We ran DFT (PBEsol) on open-framework Si (Si24) in Cmcm (-1.5% biaxial strain parallel to (100)) and found that its longest Si bond length in the first coordination shell is 2.364 angstrom and its strain along the (100) plane normal is 0.829 %.
When Nb<sub>3</sub>CO<sub>2</sub> in P-3m1 is calculated with DFT (PBEsol), the volume is 11 Å3/atom.
We ran HSE06 hybrid DFT on Cs<sub>2</sub>AgCuO<sub>2</sub> in C2/m and found that its computed bandgap energy is 2.3 eV.
As measured, unstrained TiO2 (I41/amd) has a = 3.771, c = 9.43 Å (diffraction). As measured, unstrained TiO2 (anatase, I41/amd) has a density of 3.84 g/cm³ (specific gravity). When anatase TiO2 in I41/amd (+3% biaxial strain in the (001) plane) is calculated with DFT (PBEsol), the a is 3.886 angstrom, the length of lattice vector c is 9.189 angstrom, the crystal density is 3.822 g cm⁻³, the mean nearest-neighbour distance is 1.954 angstrom, the shortest O–neighbor distance in the first coordination shell is 1.954 angstrom and the longest O bond length in the first coordination shell is 1.973 angstrom.